Q: What does PET-OMat-S (machine-learned potential) give for Cs2CuInBr6 (cesium copper indium bromide) [I4/mmm] (+1.5% biaxial strain in the (110) plane)?
A: The volume is 35.9 Å³ per atom.

Task: estimate the PBE result for Ti2Al3C4 (titanium aluminum carbide) [P63/mmc] (-0.5% biaxial strain in the (11-20) plane).
Answer: volume 10.8 Å³ per atom

Task: estimate the AM05 result for LaAu2 intermetallic [P6/mmm].
Answer: lowest optical phonon at the zone centre (negative if imaginary) 57.77 cm⁻¹

Q: What does BLYP give for Sn4S7Se [R3m]?
A: The mean electron mass is 0.48 electron masses.

Task: estimate the RPBE result for ZrCoAs (zirconium cobalt arsenide) [P4/nmm].
Answer: volume 18.4 Å³ per atom

Q: What does PBEsol give for CrMoSi2S2 [P2/m] (remark: not the ground state)?
A: The density is 4.576 g/cm³, the mean distance to the nearest neighbour is 2.303 Å, the lattice constant a is 5.912 Å, the lattice constant b is 2.777 Å, the lattice constant c is 5.964 Å and the β of the conventional cell is 96.16 °.

Q: What does PBE+D3(BJ) give for ordered MoS0.5Se1.5 [P-6m2] (+0.75% biaxial strain in the (0001) plane)?
A: The mean electron mass is 0.71 electron masses.

Task: estimate the PBEsol result for Cu6Ir3Pt intermetallic [P-6m2] (+1.2% biaxial strain in the (0001) plane) (remark: doubtful).
Answer: energy relative to the unstrained cell 5.183 meV/atom

Q: What does PBE+D3(BJ) give for HfSSe [P3m1] (+3% shear strain between [1-100] and [11-20]) (remark: without LO-TO splitting)?
A: The top optical phonon is 305 cm⁻¹.

Q: What does vdW-DF-cx give for delta-NbN?
A: The volume is 10.6 Å³ per atom.
Experimentally, it has a volume of 10.50 Å³/atom (diffraction).

Q: What does vdW-DF give for Ni7Al2Ga2 intermetallic [P-6m2]?
A: The density of states within about 0.4 eV of the Fermi level is 0.635 states/eV per atom.

Task: estimate the PBEsol result for In2GaAlP4 (indium gallium aluminum phosphide) [Pm].
Answer: energy of formation -0.33 eV per atom

Q: What does MEAM (force field) give for MnCo7 [Cmm2] (+1% uniaxial strain along [100])?
A: The energy relative to the unstrained cell is 0.741 meV/atom and the uniaxial stress, positive in tension is 2.116 GPa.

Q: What does Stillinger-Weber (force field) give for CdZn3Se3Te [Pmm2]?
A: The volume is 25.4 Å³ per atom.

Task: estimate the r²SCAN result for Na2PtO2 (sodium platinum oxide) [Immm] (+1% uniaxial strain along [001]).
Answer: static permittivity 8.2

Task: estimate the RPBE result for Ba10N5ClBr4 [R-3m] (remark: doubtful: it includes the strain energy of another functional's geometry).
Answer: energy of formation -1.08 eV per atom

Task: estimate the HSE06 result for Mg2GeSnO6 [Cc] (+0.5% biaxial strain in the (100) plane).
Answer: calculated band gap 3.83 eV

Task: estimate the SevenNet-0 (machine-learned potential) result for Mn2ZrTiO6 (manganese zirconium titanium oxide) [R3].
Answer: shear modulus (Hill average) 46.58 GPa, Young's modulus (Hill average) 125.8 GPa, elastic constant C11 238.5 GPa, elastic constant C12 131.9 GPa, elastic constant C13 91.25 GPa and elastic constant C33 178.4 GPa

Q: What does B3PW91 give for S [P3121]?
A: The calculated smallest direct gap is 4.027 eV.

Q: What does r²SCAN give for Sn4SSeTe2 [Pm]?
A: The calculated band gap is 0.50 eV.

Task: estimate the mBJ result for HgBa2B2O6 [R-3m].
Answer: mean electron mass 0.54 electron masses

Task: estimate the mBJ result for ordered GaSe0.5S0.5 [Pmn21].
Answer: calculated smallest direct gap 2.310 eV

Q: What does rev-vdW-DF2 give for W2Mo2SeTe7 [P3m1] (+1% biaxial strain in the (0001) plane)?
A: The volume is 25.3 Å³ per atom.

Task: estimate the r²SCAN result for Au4AgIn2Sn intermetallic [Pmm2] (-0.75% uniaxial strain along [100]).
Answer: lattice constant a 3.579 Å, lattice constant b 4.333 Å, lattice constant c 10.67 Å, density 12.49 g/cm³, mean distance to the nearest neighbour 2.807 Å and shortest distance from Ag to its first shell of neighbours 2.843 Å

Task: estimate the r²SCAN result for MgLi2 intermetallic [Fd-3m] (+2% biaxial strain in the (001) plane, other dimensions held).
Answer: density of states within about 0.2 eV of the Fermi level 0.480 states/eV per atom, energy relative to the unstrained cell 2.505 meV/atom and mean in-plane stress, positive in tension 0.968 GPa

Q: What does LDA give for ordered CdSe0.375Te0.625 [Pm] (Pm order with 46% unlike pairs)?
A: The volume is 30.9 Å³ per atom.

Task: estimate the PBE result for Sr3Ti2SnO9 [P-3m1].
Answer: volume 12.8 Å³ per atom

Task: estimate the PBEsol result for Pb2HfTiO6 (lead hafnium titanium oxide) [P4mm] (remark: doubtful).
Answer: mean electron mass 0.48 electron masses

Q: What does PET-OMat-S (machine-learned potential) give for ScGaAl2N4 [P4/mmm]?
A: The energy of formation is -1.03 eV per atom.

Task: estimate the HSE06@PBE result for Na2TaNbO6 (sodium tantalum niobium oxide) [R-3].
Answer: calculated band gap 4.11 eV

Task: estimate the PBE+D3 result for fluorite-type Al2Cu [Fm-3m].
Answer: density of states within about 0.2 eV of the Fermi level 0.280 states/eV per atom and mean Fermi velocity 11.50 10⁵ m/s

Task: estimate the Tersoff (force field) result for ordered Si0.5Ge0.5 [Ama2] (-2% uniaxial strain along [010]).
Answer: energy relative to the unstrained cell 2.796 meV/atom and uniaxial stress, positive in tension -2.082 GPa